Computed values

WC run on HfGeO4 (I-4m2) finished: volume = 12.5 Å³/atom [measured: HfGeO4 (I41/a): volume 10.34 Å³/atom (diffraction)]
PBE run on Ba2CaOsO6 (Fm-3m) finished: density of states within about 0.2 eV of the Fermi level = 0.479 states/eV per atom, spin polarisation near the Fermi level = 84.68 %, largest spin moment on one atom = 1.277 μB
PBE run on GeSe, sheet, both in-plane lattice constants changed by +6% (remark: doubtful) finished: hole mass (harmonic mean over directions) = 0.414 m_e
LDA run on ZnSe finished: lattice constant a = 5.556 Å, density = 5.590 g/cm³, mean distance to the nearest neighbour = 2.406 Å, shortest distance from Zn to another atom = 2.406 Å [measured: a = 5.668 Å (300 K), density 5.27 g/cm³ (Irtran 4)]
r2SCAN run on Na4GeO3 (Cc), fixed Na4SnO3 cell finished: mean distance to the nearest neighbour = 2.096 Å, mean distance from the Ge site to its 3 nearest neighbours = 1.860 Å
revPBE run on Gd3AlC (Pm-3m) finished: magnetic moment = 4.27 μB/atom
PBE run on TaNbV2O10 (Pm), ε_[010] = -2%, uniaxial finished: hole mass (harmonic mean over directions) = 2.979 m_e, energy relative to the unstrained cell = 3.413 meV/atom, uniaxial stress, positive in tension = -3.979 GPa
r2SCAN+D3(BJ) run on In3Ga3AlP7 (R3m) (remark: doubtful: it includes the strain energy of another functional's geometry) finished: formation energy = -0.43 eV/atom
PBE+D3(BJ) run on W2S3Se (Pmm2) finished: computed band gap = 0.86 eV
PBE run on MnZn (Pm-3m) finished: density of states within about 0.2 eV of the Fermi level = 0.560 states/eV per atom, mean Fermi velocity = 3.145 10⁵ m/s, spin polarisation near the Fermi level = -9.85 %, elastic constant C11 = 93.54 GPa, elastic constant C12 = 106.4 GPa, elastic constant C44 = 105.7 GPa
PET-MAD-S 1.6 (machine-learned potential) run on ZrWMo2N4 (P2/m), ε_[010] = -1.5%, uniaxial finished: energy relative to the unstrained cell = 2.752 meV/atom, uniaxial stress, positive in tension = -5.473 GPa
PBEsol run on CoPd (P3m1), ε_[1-100] = -0.75%, uniaxial finished: magnetic moment = 1.07 μB/atom [measured: unstrained CoPd (phase not stated): saturation moment per atom 1.16 μB]
PET-OMat-S (machine-learned potential) run on CoCr2O4 (F-43m) finished: volume = 10.9 Å³/atom [measured: CoCr2O4 (Fd-3m): volume 10.34 Å³/atom (diffraction)]
HSE06 run on Zr2P2ClBr, sheet, both in-plane lattice constants changed by +1% (remark: doubtful: the step to a band edge, which was taken from another method's bands, may not hold here) finished: computed band gap = 0.81 eV
r2SCAN+rVV10 run on Ba2ZrTiO6 (Fm-3m), R3m symmetry prior to optimization finished: computed smallest direct gap = 2.800 eV
PBEsol run on Ba2TiVS6 (P-3m1) finished: formation energy = -1.82 eV/atom
PBEsol run on Ta6O (C2/m), (001)-plane biaxial strain: -1% finished: lattice constant a = 4.801 Å, lattice constant b = 9.495 Å, lattice constant c = 4.894 Å, density = 16.49 g/cm³, mean distance to the nearest neighbour = 2.157 Å, shortest distance from Ta to its first shell of neighbours = 2.051 Å
PBE+U run on CsGdCdSe3 (Cmcm) finished: magnetic moment = 0.00 μB/atom
PBEsol run on CdSnO3 (C2/m), +1.6% biaxial strain in the (100) plane finished: electron effective mass = 0.20 m_e
WC run on wurtzite AlSb (P6_3mc), (11-20)-plane biaxial strain: -1% finished: volume = 29.3 Å³/atom [measured: unstrained AlSb (F-43m): volume 28.86 Å³/atom (diffraction)]
PBE run on In3NPAs (P3m1) finished: formation energy = 0.03 eV/atom
PBE run on PbSi2N4 (Cc) finished: hole mass (harmonic mean over directions) = 1.231 m_e
SevenNet-0 (machine-learned potential) run on Ca2AgInO4 (P4/mmm) finished: volume = 17.6 Å³/atom
PBEsol run on In (R-3m) finished: density of states within about 0.4 eV of the Fermi level = 0.421 states/eV per atom, highest zone-centre vibration of the computed cell = 139.4 cm⁻¹
r2SCAN run on Ti4AlC2As (P-6m2), ε_[1-100] = +1%, uniaxial finished: mean transverse strain = -0.323 %
PBEsol run on NbP (I4_1md), under biaxial strain of +1% in the (001) plane, other dimensions fixed finished: energy relative to the unstrained cell = 4.923 meV/atom, mean in-plane stress, positive in tension = 4.967 GPa
PBEsol run on Sc2YAlO6 (R3) finished: computed smallest direct gap = 4.394 eV
PBE run on Y4Ni9Ge5 (R-3m) finished: lattice constant a = 5.257 Å, lattice constant c = 34.57 Å
PBE run on NbWMo2 (Pm), (001)-plane biaxial strain: +1.5% finished: lattice constant a = 5.402 Å, lattice constant b = 4.594 Å, lattice constant c = 5.455 Å, density = 11.68 g/cm³, mean distance to the nearest neighbour = 2.723 Å, shortest distance from Nb to its first shell of neighbours = 2.717 Å
MACE-MPA-0+D3(BJ) (machine-learned potential) run on skutterudite IrSb3, ε_[111] = +1.6%, uniaxial finished: volume = 25.2 Å³/atom [measured: unstrained IrSb3 (Im-3): volume 24.76 Å³/atom (diffraction)]
PBE run on SnSi6C7 (R3m), under 8 GPa pressure finished: change in volume = -3.742 %
non-SCC DFTB (tight binding) run on w-BN, (10-10)-plane biaxial strain: -3% finished: volume = 6.0 Å³/atom [measured: unstrained BN (F-43m): volume 5.91 Å³/atom (diffraction)]